Computed values

Ag2SbAlSe4 (I-4)
functional: HSE06 hybrid DFT
wavenumber of the lowest-lying optical phonon at the Brillouin zone centre (negative if imaginary): 18.35 cm-1

intermetallic YAg4In (F-43m)
functional: DFT-LDA
calculated electronic band gap: 0.00 eV

roquesite (CuInS2)
functional: DFT (PBEsol)
wavenumber of the lowest-lying optical phonon at the Brillouin zone centre (negative if imaginary): 72.39 cm-1

intermetallic Ca2Zn4AlGa3 (C222)
functional: PET-OMAD-S (machine-learned potential)
G_VRH: 34.52 GPa
polycrystalline Young's modulus (Hill): 87.06 GPa
maximum zone-centre vibrational frequency of the computational cell: 265.1 cm-1
mixing energy relative to CaZn2Al2 and CaZn2Ga2 in the I4/mmm structure: -1.418 meV atom⁻¹
VRH Poisson's ratio: 0.261
longitudinal wave velocity of the polycrystalline aggregate: 4.524 km s⁻¹

Al2B2P3As (P3m1), +4.5% shear, axes [0001] and [11-20]
functional: r2SCAN meta-GGA
remark: without LO-TO splitting
highest phonon wavenumber at q = 0 (without LO–TO splitting): 729 cm-1

intermetallic TiNbAl (P63/mmc)
functional: SCAN+rVV10
calculated electronic band gap: 0.00 eV

GaAl2N3 (P-3m1), +2% uniaxial strain along [11-20], other dimensions held
functional: B1WC
calculated minimum direct band gap: 5.240 eV
experimental value: GaAl2N3 (alloy, P63mc): band gap 4.87 eV (film, optical transmittance and reflectance)

intermetallic Zr2RuZn (P4/mmm)
functional: PET-MAD-S 1.6 (machine-learned potential)
elastic stiffness constant C44: 31.25 GPa
VRH Poisson's ratio: 0.382
longitudinal wave velocity of the polycrystalline aggregate: 4.419 km s⁻¹
isotropic aggregate VS: 1.934 km s⁻¹
θD from elastic constants: 248.5 K

copper zirconium phosphide (CuZrP2) (P4/nmm)
functional: MS-B86bl
E_f: -0.78 eV per atom

zirconium vanadium nitride (ZrVN) (P3m1)
functional: DFT-LDA
calculated electronic band gap: 0.00 eV

AgCuIn (I4mm), -4.5% biaxial strain in the (100) plane
functional: TM
near-Fermi-level density of states (DOS, window half-width ≈ 0.2 eV): 0.241 states/eV per atom
avg. Fermi velocity vF: 11.79 10⁵ m/s
strain energy: 4.348 meV atom⁻¹
mean biaxial stress (tension positive): -1.010 GPa

copper gold nitride (Cu3AuN) (Pm-3m)
functional: HSE06 hybrid DFT
calculated electronic band gap: 0.00 eV

SrEuPt2Ge6 (Amm2)
functional: DFT (PBEsol)
mean atomic volume: 19.9 Å³ per atom

aluminum phosphide (AlP) (P42/mnm), -3% axial strain in the [001] direction
functional: PET-OMAD-S (machine-learned potential)
strain energy: 6.959 meV atom⁻¹
tension-positive uniaxial stress: -3.383 GPa

Ga2AlAsSb2 (P3m1)
functional: HSE06 hybrid DFT
remark: without LO-TO splitting
highest phonon wavenumber at q = 0 (without LO–TO splitting): 337 cm-1

intermetallic CaRhNiPb2 (I-4m2)
functional: DFT-LDA
calculated electronic band gap: 0.00 eV

Cu, +2% axial strain in the [110] direction
functional: r2SCAN meta-GGA
resistivity ρ at 300 K: 1.7 μΩ-cm
experimental value: unstrained Cu (Fm-3m): resistivity 1.72 μΩ cm (bulk)

BaMg2As2O8 (R-3)
functional: r²SCAN+D3(BJ)-ATM
E_f: -2.39 eV per atom

Sn2GeSi5 (P3m1), (0001)-plane biaxial strain: +0.8%
functional: DFT (PBEsol)
mean atomic volume: 24.0 Å³ per atom

LaInSeS (Pm), cell parameters taken from LaAlSeS
functional: r2SCAN meta-GGA
wavenumber of the lowest-lying optical phonon at the Brillouin zone centre (negative if imaginary): 59.56 cm-1

intermetallic Zr2CuAl2 (P4/mbm)
functional: EAM (force field)
remark: doubtful: the cell is unstable against strain in DFT
elastic stiffness constant C11: 56.18 GPa
elastic stiffness constant C12: 179.9 GPa
elastic stiffness constant C13: 82.96 GPa
elastic stiffness constant C33: 126.5 GPa
elastic stiffness constant C44: 26.72 GPa

Li2TiN2 (P-3m1), on the lattice of Li2HfN2
functional: HSE06 hybrid DFT
calculated electronic band gap: 2.03 eV

Cu4Hg2SiGeS8 (Pm), +1% axial strain in the [100] direction
functional: DFT (PBEsol)
wavenumber of the lowest-lying optical phonon at the Brillouin zone centre (negative if imaginary): 33.71 cm-1

ZrMo2SiC4 (P3m1), (10-10)-plane biaxial strain: +0.5%
functional: r2SCAN meta-GGA
mean atomic volume: 13.0 Å³ per atom

Pb2CdSnSe4 (P2/m)
functional: optPBE-vdW
mean atomic volume: 28.3 Å³ per atom

intermetallic PtAu5 (Cmmm), (100)-plane biaxial strain: -1.2%
functional: r²SCAN+SOC
near-Fermi-level density of states (DOS, window half-width ≈ 0.2 eV): 0.300 states/eV per atom
strain energy: 1.933 meV atom⁻¹
mean biaxial stress (tension positive): -1.707 GPa

lanthanum silver oxide (LaAgO3) (R-3c)
functional: r²SCAN+D3(BJ)
mean atomic volume: 13.3 Å³ per atom

cesium silver zinc telluride (CsAgZnTe2) (I-4m2)
functional: MS2
calculated minimum direct band gap: 0.823 eV

TiZn2Si (P4/mmm)
functional: vdW-DF2
E_f: -0.10 eV per atom

BaMgC2O6 (R-3)
functional: r2SCAN meta-GGA
wavenumber of the lowest-lying optical phonon at the Brillouin zone centre (negative if imaginary): 55.03 cm-1
orientationally averaged electronic relative permittivity εr,∞: 2.692
zero-frequency electronic refractive index (directional average): 1.641
optical birefringence (extraordinary minus ordinary): -0.173
experimental value: BaMgC2O6 (norsethite, R32): refractive index 1.694 (at 589 nm, in the basal plane)

palladium indium oxide (PdInO2) (R-3m)
functional: HSE06 hybrid DFT
near-Fermi-level density of states (DOS, window half-width ≈ 0.2 eV): 0.096 states/eV per atom

BiSbS2Te (P2/m)
functional: PET-OMAD-S+D3(BJ) (machine-learned potential)
mean atomic volume: 25.6 Å³ per atom